Simulation summary

formula & symmetry & case & functional & remark & result & lab value \\
\hline
As2GaIn & P3m1 & neutral arsenic interstitial, 36-atom cell, μi = μi(pure element) & GGA-PBEsol & - & defect formation energy 2.10 eV & - \\
chalcopyrite As2CdGe & - & - & GGA-PBE & - & volume 26.2 Å³/atom & - \\
vacancy-ordered double perovskite Cl6PdRb2 & - & (111) facet, 11.4 Å thick film & GGA-PBEsol & - & surface energy 0.08 J/m2 & - \\
CsO & Immm & (010) surface, 12.7 Å film & r²SCAN & - & surface energy 0.21 J/m2 & - \\
rock-salt PbTe & Fm-3m & - & r²SCAN+rVV10 & - & shear modulus (Hill average) 27.27 GPa; Young's modulus (Hill average) 68.03 GPa; elastic constant C11 124.0 GPa; elastic constant C12 5.30 GPa; elastic constant C44 15.22 GPa; Poisson's ratio (Hill average) 0.247 & shear modulus 22 GPa (cubic, polycrystal, 293 K), Young's modulus 56 GPa (cubic, 293 K, polycrystal average from single-crystal data), C11 105.3 GPa (rock salt, 300 K), C12 7.65 GPa (303.2 K, measured by Houston et al.), C44 13 GPa (302 K, ultrasonic pulse-echo), Poisson's ratio 0.28 (rock salt, ultrasonic sound velocity) \\
N2SiZn & P3m1 & - & PET-OMat-S (machine-learned potential) & - & volume 10.8 Å³/atom & - \\
fluorite-type PtSn2 & Fm-3m & (111) surface, 3.7 Å film & GGA-PBE & - & density of states within about 0.2 eV of the Fermi level 0.717 states/eV per atom & - \\
Mo2C & Pbcn & (001) surface, 7.8 Å film & GGA-PBEsol & - & surface energy 3.57 J/m2 & - \\
O2Ti & - & (001) surface slab, thickness ≈ 14 Å, Se substituted for the outermost O & DFT-LDA & - & electron affinity 5.34 eV & - \\
FeB-type BMn & Pnma & (001) facet, 6.2 Å thick film & GGA-PBE & - & mean distance to the nearest neighbour 1.923 Å; distance between the film's outermost nuclei 4.983 Å; shortest distance between two atoms 1.703 Å & - \\
GeMgN2 & R3m & - & DFT-LDA & - & calculated smallest direct gap 0.160 eV & GeMgN2 (Pna21): band gap 4.28 eV (film, optical transmittance) \\
CNTa4 & P-3m1 & neutral vacancy on the nitrogen sublattice, periodic cell with 24 atoms & r²SCAN & - & density of states within about 0.4 eV of the Fermi level 0.475 states/eV per atom & - \\
InGaSb2 & P3m1 & (11-20) surface, 6.8 Å film & HSE03 & - & electron affinity 4.25 eV & - \\
wurtzite AlAs & P63mc & (10-10) surface, 13.9 Å film & revPBE & - & ionization energy 5.16 eV & AlAs (F-43m): ionisation energy 6 eV \\
CsHClF & Ima2 & (010) surface, 3.4 Å film & LAK & - & calculated smallest direct gap 5.767 eV & - \\
δ′-NNb & P6_3/mmc & - & GGA-PBEsol & - & volume 10.4 Å³/atom & volume 10.55 Å³/atom (diffraction) \\
GaAl5As6 & Pmm2 & P substituting for As (site 1 of 4), 1 in 12 & GGA-PBE & - & calculated widest gap near the Fermi level 1.457 eV; calculated gap between filled and empty levels 1.457 eV & - \\
Sb2SeTe2 & R3m & nanosheet, layer count 1 & r²SCAN & doubtful & electron affinity 4.58 eV & - \\
Br6CrTi & - & nanosheet & GGA-PBEsol & - & energy of formation -1.17 eV/atom & - \\
LuAuGe & P63mc & (11-20) surface, 6.5 Å film & DFT-LDA & doubtful & work function 4.57 eV & - \\
rock-salt PbSe & Fm-3m & (110) surface, 11.0 Å film & r²SCAN & doubtful: it includes the strain energy of another functional's geometry & surface energy 0.49 J/m2 & - \\
CaPd2Zn3 & Cmmm & - & PET-OMat-S (machine-learned potential) & - & volume 17.9 Å³/atom & - \\
Tl2VCS & P-6m2 & P substituting for C, 1 in 7 & GGA-PBE & - & density of states within about 0.4 eV of the Fermi level 0.448 states/eV per atom; spin polarisation near the Fermi level 53.96 %; net spin moment of the cell 7.395 μB; largest spin moment on one atom 1.245 μB & - \\
SSeW & - & neutral vacancy on the sulfur sublattice in a sheet, 36-atom cell, μi = μi(pure element) & SevenNet-l3i5 (machine-learned potential) & - & defect formation energy 2.59 eV & - \\